Computed values

With PW91, we obtain for a slab cut parallel to the (110) plane of cadmium selenide CdSe (about 9 Å thick, with S for the outermost Se) a calculated electronic band gap of 1.5 eV.
With r²SCAN+rVV10, we obtain for the orthorhombic FeB4 (010) surface (13.2 Å film) a calculated electronic band gap of 0.0 eV. As measured, bulk FeB4 (Pnnm) has a band gap of 0 eV (a metal, no gap).
With GGA-PBE, we obtain for FeW3 (Fm-3m) a calculated electronic band gap of 0.0 eV.
Calculations on the cubic PdSe2 (001) surface (6.2 Å film) with GGA-PBE yield a calculated electronic band gap of 0.0 eV. In experiments on bulk PdSe2 (layered pentagonal, Pbca), the band gap is 0.5 eV (optical transmission and reflection).